Simulation summary

Mg6O5S [P2/m] by DFT (PBEsol) -> ΔE_f -2.4 eV per atom
SnNbTe4 [P-6m2] by rev-vdW-DF2 -> ΔE_f -0.2 eV per atom
FeCSe3 [R-3c] by r2SCAN meta-GGA (remark: doubtful: it includes the strain energy of another functional's geometry) -> ΔE_f 0.4 eV per atom
AlAsGaN [P-6m2] by DFT (PBE) -> ΔE_f 0.3 eV per atom
thortveitite-type As2Cd2O7 [C2/m] by r2SCAN meta-GGA (remark: doubtful: it includes the strain energy of another functional's geometry) -> ΔE_f -1.4 eV per atom
MoS3TaTe [P3m1] by r2SCAN+D3(BJ)-ATM -> ΔE_f -1.0 eV per atom
Al3Gd10Ru [P63/mmc] by PBE+U -> ΔE_f -0.2 eV per atom
CdGeO2 [Pnma] by rev-vdW-DF2 -> ΔE_f -1.1 eV per atom
Li2Fe2PAs [P4mm], spins ferromagnetic by LAK (remark: doubtful: it includes the strain energy of another functional's geometry) -> ΔE_f -0.2 eV per atom
ordered Sn0.5Ge0.25Si0.25 [Pmm2] by DFT (PBEsol) -> ΔE_f 0.1 eV per atom
MnSe [Fm-3m] by MACE-MPA-0 (machine-learned potential) (remark: not the ground state) -> ΔE_f -0.4 eV per atom; vs measured: formation enthalpy -0.85 eV/atom (powder, vapour decomposition)
Ca2H3NO6 [P-62m] by DFT (PBEsol) -> ΔE_f -1.7 eV per atom
In5PAs4 [I-4m2] by optB88-vdW (remark: doubtful: it includes the strain energy of another functional's geometry) -> ΔE_f -0.2 eV per atom
NbO8Ti3 [Pmm2] by DFT-LDA (remark: doubtful: it includes the strain energy of another functional's geometry) -> ΔE_f -3.2 eV per atom
ordered Mg0.25Zn0.75Te [P63mc] by DFT (PBEsol) -> ΔE_f -0.5 eV per atom
Ge7Pb [Pmm2] by rev-vdW-DF2 (remark: doubtful: it includes the strain energy of another functional's geometry) -> ΔE_f 0.1 eV per atom
α-cristobalite AlO4P by SevenNet-l3i5 (machine-learned potential) -> ΔE_f -2.7 eV per atom; vs measured: AlO4P (phase not stated): formation enthalpy -1733.8 kJ/mol (single crystal, 298 K)
CuGaP2Rb [P-4m2] by PET-MAD-S 1.6 (machine-learned potential) -> ΔE_f -0.3 eV per atom
MgMn2Ni4Si [R-3m] by DFT (PBEsol) -> ΔE_f -0.2 eV per atom
NWZr [Cm] by PET-MAD-S 1.6 (machine-learned potential) -> ΔE_f -0.8 eV per atom
CdO4Sc2 [R3m] by DFT (PBEsol) -> ΔE_f -2.8 eV per atom
Ga2O4Pb [Cc] by DFT (PBE) -> ΔE_f -1.6 eV per atom
C2Ca3Hf3Sn2 [P-4m2] by SCAN (remark: doubtful: it includes the strain energy of another functional's geometry) -> ΔE_f -0.4 eV per atom
Mg3Ag2Te4 [P-43m] by DFT (PBEsol) -> ΔE_f -0.5 eV per atom